Sr2HfSnO6 (I4/m), -0.5% biaxial strain in the (001) plane by SevenNet-0 (machine-learned potential) → ΔE vs. the undeformed cell 0.552 meV per atom, mean in-plane stress σ∥ (positive = tensile) -1.286 GPa
ordered Cd0.5Hg0.5S (P3m1), uniaxial ε_[11-20] = +2%, ε⊥ = 0 by HSE03 → calculated bandgap energy 0.86 eV
FeCr3C4 (Pmmm) by r2SCAN → density of states within about 0.2 eV of the Fermi energy 0.459 states/eV per atom, DOS spin polarization near EF 3.20 %, highest spin magnetic moment among all atomic sites 2.177 μ_B
CoPt2Si6 (I4/mmm) by PBEsol → formation energy per atom -0.54 eV/atom
face-centered cubic Co by r2SCAN → average volume per atom 10.9 Å³ per atom [expt.: volume 11.17 Å³/atom (diffraction)]
AlSbO4 (P3121) by mBJ → calculated minimum direct band gap 4.843 eV
ordered HfSn0.25Ge0.25Si0.5O4 (P-4m2), under uniaxial strain of -0.8% in the [001] direction by PBEsol → average volume per atom 11.4 Å³ per atom
SnMgS2 (P-6m2) by PET-OMat-S (machine-learned potential) (remark: doubtful: it includes the strain energy of another functional's geometry) → formation energy per atom -0.68 eV/atom